NaCl-type NaBr, +1% uniaxial strain along [001] by GW (G0W0@PBE) → calculated minimum direct band gap 6.403 eV; vs experiment: unstrained NaBr (Fm-3m): band gap 7.1 eV
ordered ZnSn0.5Ge0.5O3 in R3, no. 146, +1.5% biaxial strain in the (10-10) plane, other dimensions held by GGA-PBEsol → calculated minimum direct band gap 1.146 eV
ZnGePAs in I212121, no. 24, -2% uniaxial strain along [010] by HSE06@PBE → calculated minimum direct band gap 1.263 eV
Ga5AlN6 in P31m, no. 157, +4.5% biaxial strain in the (0001) plane, other dimensions held by LDA → calculated minimum direct band gap 1.643 eV